Simulation summary

| Crystal | Symmetry | System | experiment | Functional | Remark | Calculated band-gap energy [eV] |
|---|---|---|---|---|---|---|
| Mn3Fe2Co2 | R-3m | (11-20) surface, 4.8 Å film | - | PBEsol | doubtful | 0.00 |
| monoclinic YbTaO4 (ytterbium tantalate) | No. 13 | - | - | HSE06 | 4f levels left out | 5.68 |
| (100) tetragonal Cu3Sn surface | No. 139 | 9.6 Å thick | bulk Cu3Sn (Cmcm): band gap = 0 eV (metallic, no gap) | PBEsol | - | 0.00 |
| triclinic AgAu3Hg4Se2S2 | No. 1 | - | - | r2SCANh | - | 1.06 |
| Ca2SiS4 | Fddd | - | - | PBEsol | - | 2.47 |
| (11-20) rhombohedral Sr2YSbO6 surface | No. 148 | 11.7 Å thick | - | r2SCAN+D3(BJ)-ATM | - | 2.99 |
| Mg3Hg2STe4 | Cm | - | - | M05 | - | 2.39 |
| orthorhombic PdF4 (palladium tetrafluoride) | No. 64 | nanosheet, 3-layer | - | rVV10 | - | 0.00 |